DFT results

Q: What does CHGNet 0.3.0 (machine-learned potential) give for Mn3Co2O5 [R-3m] (-2.25% biaxial strain in the (11-20) plane)?
A: The atomic volume is 10.5 Å3/atom.

Q: What does DFT (r2SCAN) give for ordered W0.5Mo0.5N [Cc] (+1% biaxial strain in the (010) plane)?
A: The lattice parameter a is 5.798 Å, the cell length b is 9.954 Å, the unit-cell edge length c is 5.716 Å, the ρ is 12.40 g cm⁻³, the ⟨dNN⟩ is 2.160 Å and the shortest bond length from Mo to its first coordination sphere is 2.139 Å.

Task: estimate the DFT (LDA) result for tantalum pentoxide [Cmmm].
Answer: atomic volume 13.6 Å3/atom
Measurements on Ta2O5 (Pmmm) find a volume of 12.73 Å³/atom (diffraction).

Task: estimate the HSE06@PBE result for ordered Ga0.5Al0.5As [P3m1] (+3% biaxial strain in the (0001) plane).
Answer: computed VBM–CBM gap 1.02 eV

Q: What does BKS (force field) give for silica [C2/c] (+3% uniaxial strain along [001], other dimensions held) (remark: doubtful: it relaxed to a cell whose proportions differ from the given one's by over 8%)?
A: The strain energy per atom is 2.973 meV per atom and the uniaxial stress (tension positive) is 2.351 GPa.

Task: estimate the DFT-PBE result for Zn3Au3GaSb [R3m].
Answer: atomic volume 18.9 Å3/atom

Task: estimate the DFT-PBE result for Ba2Hg3As2O2 [I4/mmm] (remark: doubtful).
Answer: density of states within about 0.2 eV of the Fermi energy 0.104 states/eV per atom

Task: estimate the HSEsol result for a sheet of CuF2 (-1.2% biaxial strain in its plane).
Answer: net magnetization 0.33 Bohr magnetons per atom

Q: What does DFT-PBEsol give for KTi2CP [P4mm] (-1.5% biaxial strain in the (110) plane)?
A: The lowest optical-branch frequency at the BZ center (negative for an imaginary mode) is 87.37 cm-1.

Task: estimate the DFT-PBEsol result for CuPt-ordered In0.5Ga0.5Sb (-2.4% biaxial strain in the (0001) plane).
Answer: strain energy per atom 11.82 meV per atom and ⟨σ∥⟩ (tension positive) -2.540 GPa

Task: estimate the HSE06@PBE result for InAlSeTe [P3m1].
Answer: computed VBM–CBM gap 1.03 eV

Q: What does DFT-PBE give for CdS [Fm-3m] (on the lattice of MnS)?
A: The computed VBM–CBM gap is 0.18 eV.
Measurements on unstrained CdS (phase not stated) find a band gap of 2.5 eV (macroscopic crystal).

Task: estimate the Tersoff (force field) result for ordered Ge0.7Si0.3 [R3m] (-1.5% biaxial strain in the (0001) plane).
Answer: atomic volume 21.3 Å3/atom

Task: estimate the DFT-PBE result for Sc2GeSiO7 [Cm].
Answer: electron effective mass 2.34 mₑ

Task: estimate the PET-OMAD-S (machine-learned potential) result for klockmannite copper(II) selenide [P63/mmc] (at 9 GPa).
Answer: atomic volume 17.6 Å3/atom
In experiments on CuSe (P63/mmc) at ambient pressure, the volume is 19.31 Å³/atom (diffraction).

Q: What does DFT-PBE give for ordered Sc0.25Al0.75N [Cm]?
A: The atomic volume is 11.6 Å3/atom.